Q: What does DFT-LDA give for delta2-molybdenum mononitride?
A: The mean density of states in a window of roughly ±0.2 eV centred on E_F is 0.465 states/eV per atom and the avg. Fermi velocity v_F is 6.977 10⁵ m/s.

Task: estimate the SCAN result for MoRe3 (P-6m2).
Answer: mean density of states in a window of roughly ±0.2 eV centred on E_F 0.943 states/eV per atom and avg. Fermi velocity v_F 4.274 10⁵ m/s

Task: estimate the rigid-ion Morse (force field) result for Sn2GeSiO8 (I-4) ((110) biaxial strain, ε = +0.8%).
Answer: mean atomic volume 10.6 Å3/atom

Measurements on AlCo (Pm-3m) find a bulk modulus of 162 GPa (CsCl type).
Q: What does PET-OMat-S (machine-learned potential) give for B2 AlCo?
A: The bulk elastic modulus is 176 GPa.

Experiment gives unstrained CoFe (Pm-3m) a saturation moment per atom of 2.5 μB (0 K).
Q: What does DFT (PBE) give for CoFe (P4/mmm) (same cell size and shape as CoPt)?
A: The net magnetic moment μ is 2.22 μ_B/atom.

Q: What does SevenNet-l3i5 (machine-learned potential) give for W2ZnAl (P4/mmm)?
A: The bulk elastic modulus is 205 GPa.

Task: estimate the DFT (PBEsol) result for IrCo2PtSi4 (Pm) (on the lattice of IrCo2NiSi4).
Answer: mean density of states in a window of roughly ±0.2 eV centred on E_F 0.327 states/eV per atom

In the lab, SnS2 (P-3m1) shows a smallest direct gap of 2.88 eV (CdI2 type, single crystal, forbidden direct transitions, optical absorption).
Task: estimate the GW (G₀W₀@PBE) result for 1T-tin disulfide.
Answer: computed minimum direct band gap 2.623 eV

Q: What does DFT (PBEsol) give for praseodymium(III) oxide (Pr2O3) (P-3m1) (uniaxial [0001] strain of +0.5%)?
A: The mean density of states in a window of roughly ±0.2 eV centred on E_F is 2.260 states/eV per atom, the spin polarization ratio near the Fermi energy is 100 %, the maximum spin magnetic moment on a single atom is 1.857 μ_B, the strain energy is 0.114 meV atom⁻¹ and the uniaxial tensile stress (negative in compression) is 0.536 GPa.

Q: What does PET-OMat-S (machine-learned potential) give for Ni3Sn3Sb (Cm) (+1.5% biaxial strain in the (100) plane)?
A: The mean atomic volume is 18.6 Å3/atom.

When unstrained La2Ti2O7 (P21) is measured, the volume is 12.65 Å³/atom (diffraction).
Q: What does rev-vdW-DF2 give for orthorhombic lanthanum dititanate (Cmc21) ((001) biaxial strain, ε = -1.5%)?
A: The mean atomic volume is 12.6 Å3/atom.

Task: estimate the PET-OMAD-S (machine-learned potential) result for W6C5 (C2/m).
Answer: shear modulus (VRH average) 188.1 GPa, Hill-averaged Young's modulus 482.2 GPa, Poisson's ratio ν_H in the Hill approximation 0.282, longitudinal wave speed c_L in a polycrystal 6.155 km/s, transverse sound velocity v_t of the polycrystalline aggregate 3.393 km/s and Debye temperature (elastic) 510.1 K

Q: What does DFT (PBEsol) give for CaSn2Sb2 (P-3m1)?
A: The mass density is 5.591 g cm⁻³, the mean distance to the closest neighbouring atom is 3.076 Å, the unit cell dimension a is 5.255 Å, the c is 6.471 Å and the mean distance d_avg of the 4 nearest atoms from the Sn site is 3.044 Å.

Q: What does DFT-LDA give for VCoSi (F-43m) (+3% equibiaxial strain in (001), other strain components zero)?
A: The strain energy is 33.56 meV atom⁻¹ and the mean in-plane stress σ_∥ (positive = tensile) is 13.35 GPa.

Q: What does DFT (PBEsol) give for titanium disulfide (TiS2) (P-3m1) (+3% equibiaxial strain in (0001), other strain components zero)?
A: The avg. Fermi velocity v_F is 2.757 10⁵ m/s.

Q: What does DFT (PBE) give for BaCaHf2O6 (P4/mmm) (same cell size and shape as BaSrHf2O6)?
A: The electron effective mass m* is 0.48 m0.

Q: What does rigid-ion Morse (force field) give for Ba2SrTi3O9 (Pmm2) (shear strain of +4.5% between the [100] and [001] directions) (remark: doubtful)?
A: The strain energy is 10.36 meV atom⁻¹ and the shear component of the stress tensor is 5.870 GPa.

Task: estimate the DFT (PBEsol) result for CdZnTe2 (P3m1) ((0001) biaxial strain, ε = +1%).
Answer: computed minimum direct band gap 0.557 eV

Q: What does r2SCAN meta-GGA give for Ti4C3N (Pm-3m)?
A: The mean atomic volume is 10.0 Å3/atom.

Q: What does r2SCAN meta-GGA give for Hf3Nb3Al2C4 (P3m1) (under 4 GPa)?
A: The mean density of states in a window of roughly ±0.4 eV centred on E_F is 0.299 states/eV per atom.

Q: What does PET-OMAD-S (machine-learned potential) give for HfMoN2 (P4/mmm) (on the lattice of TiMoN2)?
A: The bulk elastic modulus is 460 GPa.

Q: What does DFT (PBEsol) give for D022 VNi3 (+1% strain along [001], no Poisson relaxation)?
A: The mean distance to the closest neighbouring atom is 2.460 Å, the shortest Ni–X distance (X in the first shell) is 2.460 Å and the longest Ni bond length in the first coordination shell is 2.500 Å.

Task: estimate the HSE06@PBE result for AlB3N4 (Imm2).
Answer: computed minimum direct band gap 4.558 eV

Task: estimate the DFT (PBEsol) result for HfVCN (R3m).
Answer: mass density 10.40 g cm⁻³, mean distance to the closest neighbouring atom 2.136 Å, unit cell dimension a 3.076 Å, c 14.93 Å and mean distance d_avg of the 6 nearest atoms from the V site 2.120 Å